{"formula": "orthorhombic NiGe", "sg": "Pnma", "case": "+0.8% uniaxial strain along [100]", "xc": "PBEsol", "length of lattice vector a [Å]": 5.363, "b lattice parameter [Å]": 3.423, "lattice parameter c [Å]": 5.729, "ρ [g/cc]": 8.293, "average nearest-neighbor distance ⟨dNN⟩ [Å]": 2.327, "distance from germanium to the closest atom in its first coordination shell [Å]": 2.327, "experimental value": "NiGe (Pnma): a = 5.4, b = 3.45, c = 5.85 Å (powder, X-ray diffraction, on the paper's own axes)"}
{"formula": "Pb2TiHfO6", "sg": "Pmm2", "case": "-1% biaxial strain in the (001) plane", "xc": "LDA", "length of lattice vector a [Å]": 3.942, "b lattice parameter [Å]": 7.796, "lattice parameter c [Å]": 4.188, "ρ [g/cc]": 9.506, "average nearest-neighbor distance ⟨dNN⟩ [Å]": 2.023, "distance from titanium to the closest atom in its first coordination shell [Å]": 1.773}
{"formula": "As3GaIn2", "sg": "Imm2", "xc": "PBEsol", "length of lattice vector a [Å]": 4.201, "b lattice parameter [Å]": 12.61, "lattice parameter c [Å]": 5.955, "ρ [g/cc]": 5.517, "average nearest-neighbor distance ⟨dNN⟩ [Å]": 2.516}
{"formula": "CaF2", "sg": "Pmc21", "xc": "PBE", "length of lattice vector a [Å]": 3.539, "b lattice parameter [Å]": 4.166, "lattice parameter c [Å]": 5.982, "ρ [g/cc]": 2.939, "average nearest-neighbor distance ⟨dNN⟩ [Å]": 2.284, "distance from calcium to the closest atom in its first coordination shell [Å]": 2.220, "experimental value": "CaF2 (fluorite, Fm-3m): density = 3.2 g/cm³"}
{"formula": "AlGa2InO6", "sg": "R3", "xc": "PBEsol", "length of lattice vector a [Å]": 5.069, "lattice parameter c [Å]": 13.59, "ρ [g/cc]": 6.215, "average nearest-neighbor distance ⟨dNN⟩ [Å]": 1.932, "distance from indium to the closest atom in its first coordination shell [Å]": 2.082, "longest In bond length in the first coordination shell [Å]": 2.280}
{"formula": "CdSnN2", "sg": "P3m1", "case": "at 3 GPa", "xc": "PBE", "length of lattice vector a [Å]": 3.531, "lattice parameter c [Å]": 5.918, "ρ [g/cc]": 6.734, "average nearest-neighbor distance ⟨dNN⟩ [Å]": 2.096, "average first-shell bond length around the Sn site [Å]": 2.004}
{"formula": "O3PbZr", "sg": "Amm2", "xc": "PBE", "length of lattice vector a [Å]": 4.153, "b lattice parameter [Å]": 5.914, "lattice parameter c [Å]": 6.067, "ρ [g/cc]": 7.720, "average nearest-neighbor distance ⟨dNN⟩ [Å]": 2.104, "shortest Pb–X distance (X any atom) [Å]": 2.366, "experimental value": "a = 4.134, b = 5.89, c = 5.897 Å (diffraction, on the paper's own axes); O3PbZr (Pbam): density = 8.3 g/cm³"}
{"formula": "CrNbP", "sg": "Pnma", "xc": "PBE", "length of lattice vector a [Å]": 6.282, "b lattice parameter [Å]": 3.541, "lattice parameter c [Å]": 7.394, "experimental value": "a = 6.228, b = 3.526, c = 7.378 Å (orthorhombic TiNiSi-type, single crystal, 300 K, Pnma setting, single-crystal x-ray diffraction, on the paper's own axes)"}
{"formula": "CaPbZr2O6", "sg": "Pmm2", "xc": "PBEsol", "length of lattice vector a [Å]": 4.089, "b lattice parameter [Å]": 5.806, "lattice parameter c [Å]": 6.003, "ρ [g/cc]": 6.125, "average nearest-neighbor distance ⟨dNN⟩ [Å]": 2.081}
{"formula": "Al2As2GaSb", "sg": "P3m1", "xc": "LDA", "length of lattice vector a [Å]": 4.098, "lattice parameter c [Å]": 10.08, "ρ [g/cc]": 4.479, "average nearest-neighbor distance ⟨dNN⟩ [Å]": 2.472}
{"formula": "FePd", "sg": "Pm-3m", "xc": "PBEsol", "remark": "not the ground state", "length of lattice vector a [Å]": 3.000, "ρ [g/cc]": 9.979, "average nearest-neighbor distance ⟨dNN⟩ [Å]": 2.598, "distance from iron to the closest atom in its first coordination shell [Å]": 2.598, "longest Fe bond length in the first coordination shell [Å]": 2.598}
{"formula": "Cd3CoF9Rb", "sg": "Cc", "xc": "PBE+U", "length of lattice vector a [Å]": 11.80, "b lattice parameter [Å]": 6.833, "lattice parameter c [Å]": 13.20, "conventional unit cell angle β [°]": 90.40}
{"formula": "AsOsP", "sg": "Pmn21", "case": "at 2 gigapascals", "xc": "PBE", "length of lattice vector a [Å]": 2.983, "b lattice parameter [Å]": 5.298, "lattice parameter c [Å]": 6.075, "ρ [g/cc]": 10.24, "average nearest-neighbor distance ⟨dNN⟩ [Å]": 2.354, "distance from osmium to the closest atom in its first coordination shell [Å]": 2.340}
{"formula": "C2NNb3Ta3", "sg": "P3", "xc": "r2SCAN", "length of lattice vector a [Å]": 5.376, "lattice parameter c [Å]": 4.939, "ρ [g/cc]": 11.54, "average nearest-neighbor distance ⟨dNN⟩ [Å]": 2.169}
{"formula": "CuIn2Sn2", "sg": "C2/c", "xc": "PBEsol", "length of lattice vector a [Å]": 6.404, "b lattice parameter [Å]": 11.49, "lattice parameter c [Å]": 6.220, "ρ [g/cc]": 7.703, "average nearest-neighbor distance ⟨dNN⟩ [Å]": 2.712, "conventional unit cell angle β [°]": 92.07}
{"formula": "Al2Ga4InN8Sc", "sg": "I-4m2", "xc": "PBE", "length of lattice vector a [Å]": 6.548, "lattice parameter c [Å]": 9.195, "ρ [g/cc]": 5.094, "average nearest-neighbor distance ⟨dNN⟩ [Å]": 1.961}
{"formula": "ordered Mo0.75W0.25S2", "sg": "Imm2", "case": "uniaxial [100] strain of +0.5%", "xc": "PBE+D3(BJ)", "length of lattice vector a [Å]": 3.166, "b lattice parameter [Å]": 24.15, "lattice parameter c [Å]": 5.450, "ρ [g/cc]": 5.805, "average nearest-neighbor distance ⟨dNN⟩ [Å]": 2.399, "distance from tungsten to the closest atom in its first coordination shell [Å]": 2.398}
{"formula": "Fe3Pr4RuSi4", "sg": "P-4m2", "xc": "PBE", "length of lattice vector a [Å]": 4.104, "lattice parameter c [Å]": 14.19}
{"formula": "RuS2", "sg": "Pnnm", "xc": "PBEsol", "length of lattice vector a [Å]": 4.511, "b lattice parameter [Å]": 5.605, "lattice parameter c [Å]": 3.562, "ρ [g/cc]": 6.091, "average nearest-neighbor distance ⟨dNN⟩ [Å]": 2.267, "experimental value": "RuS2 (phase not stated): density = 6.14 g/cm³ (powder, black precipitate from aqueous solution)"}
{"formula": "TaNb3S4Se4", "sg": "P3m1", "xc": "PBE+D3(BJ)", "length of lattice vector a [Å]": 3.364, "lattice parameter c [Å]": 24.44, "ρ [g/cc]": 6.265, "average nearest-neighbor distance ⟨dNN⟩ [Å]": 2.518, "distance from selenium to the closest atom in its first coordination shell [Å]": 2.582, "longest Se bond length in the first coordination shell [Å]": 2.604}
{"formula": "Ge2Th3", "sg": "P4/mbm", "case": "biaxially strained by -0.75% in the (001) plane", "xc": "r2SCAN", "length of lattice vector a [Å]": 7.938, "lattice parameter c [Å]": 4.193, "ρ [g/cc]": 10.57, "average nearest-neighbor distance ⟨dNN⟩ [Å]": 2.948, "distance from thorium to the closest atom in its first coordination shell [Å]": 3.087, "longest Th bond length in the first coordination shell [Å]": 3.596, "experimental value": "unstrained Ge2Th3 (tetragonal, P4/mbm): a = 7.971, c = 4.17 Å, density = 10.48 g/cm³"}
{"formula": "Hf2ZrTiN4Br4", "case": "sheet", "xc": "r2SCAN", "length of lattice vector a [Å]": 7.058, "b lattice parameter [Å]": 8.120, "average nearest-neighbor distance ⟨dNN⟩ [Å]": 2.274, "distance between the outermost atomic planes [Å]": 5.804, "distance from nitrogen to the closest atom in its first coordination shell [Å]": 2.001, "longest N bond length in the first coordination shell [Å]": 2.185}
{"formula": "zinkosite (O4SZn)", "case": "uniaxial [010] strain of +1.6%", "xc": "PBEsol", "length of lattice vector a [Å]": 8.586, "b lattice parameter [Å]": 6.784, "lattice parameter c [Å]": 4.758, "ρ [g/cc]": 3.869, "average nearest-neighbor distance ⟨dNN⟩ [Å]": 1.566, "distance from sulfur to the closest atom in its first coordination shell [Å]": 1.476, "experimental value": "O4SZn (Pnma): a = 8.58, b = 6.73, c = 4.77 Å (diffraction, on the paper's own axes); unstrained O4SZn (zinkosite, Pnma): density = 3.883 g/cm³ (298 K)"}
{"formula": "SrZn2Ge2", "sg": "I4/mmm", "case": "at 1 GPa", "xc": "r2SCAN", "length of lattice vector a [Å]": 4.364, "lattice parameter c [Å]": 10.49, "ρ [g/cc]": 6.042, "average nearest-neighbor distance ⟨dNN⟩ [Å]": 2.705, "distance from zinc to the closest atom in its first coordination shell [Å]": 2.572, "longest Zn bond length in the first coordination shell [Å]": 2.572, "experimental value": "SrZn2Ge2 (I4/mmm) at ambient pressure: a = 4.391, c = 10.632 Å (powder XRD)"}